Crystal, Space group, System, Functional, Remark, Result, observed
Sr2TiHfO6, I4/m, -, DFT-PBEsol, doubtful, hole mass (harmonic mean over directions) 1.885 m_e, -
moly disulfide (MoS2), -, "freestanding sheet, uniaxially strained by +1% along a shortest lattice vector, transverse dimensions unchanged", DFT (LDA), doubtful, hole mass (harmonic mean over directions) 2.777 m_e, -
Ba2BiNbO6, Pmm2, -, rVV10, doubtful, hole mass (harmonic mean over directions) 1.080 m_e, -
ordered Ge2.5Si0.5N4, F-43m, +4.5% uniaxial deformation along [111], DFT-PBEsol, doubtful, hole mass (harmonic mean over directions) 1.099 m_e, -
HgMg3S2Se2, Pmm2, -, DFT (LDA), doubtful, hole mass (harmonic mean over directions) 0.479 m_e, -
SnGeBi4Te8, -, "freestanding sheet, uniaxial strain ε_yy = +3%, y in-plane and ⊥ shortest lattice vector", DFT-PBE, -, "hole mass (harmonic mean over directions) 0.358 m_e; energy relative to the unstrained cell 4.544 meV/atom; uniaxial stress, positive in tension 2.075 N/m", -
Zn3SeTe2, Cmc21, -, GLLB-SC, -, hole mass (harmonic mean over directions) 0.256 m_e, -
Pb4S2TeSe, Pm, -, DFT (r2SCAN), -, hole mass (harmonic mean over directions) 0.230 m_e, -
Ag3BiO3, R3c, -, DFT-PBEsol, doubtful, hole mass (harmonic mean over directions) 0.991 m_e, -
ZnTe, P6222, -, DFT-PBEsol, -, hole mass (harmonic mean over directions) 0.103 m_e; shear modulus (Hill average) 29.06 GPa; Young's modulus (Hill average) 74.21 GPa; Poisson's ratio (Hill average) 0.277; longitudinal speed of sound in a polycrystal 3.845 km/s; transverse speed of sound in a polycrystal 2.136 km/s, "ZnTe (F-43m): shear modulus = 23.4 GPa, Young's modulus = 61.1 GPa, Poisson's ratio = 0.31, longitudinal speed of sound = 3.8 km/s (298 K); ZnTe (zincblende, F-43m): hole mass = 0.65 m_e"
Ga5AlP4As2, P3m1, +1.6% uniaxial strain along [11-20], DFT-PBE, -, "hole mass (harmonic mean over directions) 0.162 m_e; energy relative to the unstrained cell 1.801 meV/atom; uniaxial stress, positive in tension 1.692 GPa", -
cadmium thioindate (CdIn2S4), Fd-3m, -, DFT-PBE, -, hole mass (harmonic mean over directions) 0.925 m_e, hole mass = 0.3 m_e
InGaO3, R-3, "(0001) biaxial strain, ε = -0.8%", PBE+D3(BJ), -, hole mass (harmonic mean over directions) 1.615 m_e, -
BaNb2P2O11, R-3m, -, DFT-PBE, doubtful, hole mass (harmonic mean over directions) 1.539 m_e, -
ordered Sc0.5Al0.5N, P3m1, at 5 GPa, DFT-PBEsol, -, hole mass (harmonic mean over directions) 2.112 m_e, -
10H-carborundum, P3m1, +3.6% uniaxial deformation along [1-100], TPSS, -, hole mass (harmonic mean over directions) 0.694 m_e, "unstrained SiC (6H, P63mc): hole mass = 1 m_e"